Task: estimate the rev-vdW-DF2 result for zircon-type ScVO4 (at 6 GPa).
Answer: calculated bandgap 2.56 eV
Measurements on ScVO4 (I41/amd) at ambient pressure find an optical gap of 3.49 eV (77 K, lowest band of the luminescence excitation spectrum).

Q: What does r2SCAN+rVV10 give for fluorite-type CoSi2 [Fm-3m] (+2% biaxial strain in the (111) plane, other dimensions held)?
A: The in-plane ρ_0 × λ (⊥ c) is 9.549 10⁻¹⁶ Ω m², the ρλ product along [001] is 9.477 10⁻¹⁶ Ω m², the elastic strain energy is 14.03 meV/atom and the half-trace of the in-plane stress tensor (compression negative) is 8.598 GPa.

Q: What does r²SCAN give for Li2HfI6 [#148] (remark: doubtful: it includes the strain energy of another functional's geometry)?
A: The ΔH_f is -1.38 eV/atom.

Task: estimate the DD-PBE0 result for SnGeSeTe [#11] (+2% strain applied along the [010] axis) (remark: doubtful: the step to a band edge, which was taken from another method's bands, may not hold here).
Answer: calculated lowest direct band-gap energy E_dir 0.676 eV

Task: estimate the r²SCAN result for TiNbSnC [P-3m1] (on the lattice of TiNbGaC).
Answer: phonon-limited in-plane resistivity ρ_ab at 300 K 11.37 micro-ohm cm, ρ_c (phonon-limited, 300 K) 54.04 micro-ohm cm, e-ph coupling constant 0.363 and electron mean free path at 300 K 8.980 nm

Task: estimate the LDA+U result for FeOsC8O8 [C2/m] (remark: doubtful: it includes the strain energy of another functional's geometry).
Answer: mixing enthalpy with respect to Ibam OsC4O4 and Ibam FeC4O4 -11.02 meV/atom

Q: What does HSE06 give for Fe3Ge [Fm-3m] (-2.4% uniaxial strain along [111])?
A: The DOS within ~0.2 eV of E_F is 0.364 states/eV per atom, the spin polarisation near the Fermi level is -37.18 %, the largest local magnetic moment (spin contribution) is 2.969 μ_B, the elastic strain energy is -43.57 meV/atom and the axial stress under uniaxial loading (tensile positive) is 0.420 GPa.
In experiments on unstrained Fe3Ge (Pm-3m), the ordered moment is 2.2 μB (for Fe, magnetization and Mossbauer spectroscopy).

Q: What does HSE06 give for Ti2CuGe [P4/mmm]?
A: The volume is 14.8 Å^3/atom.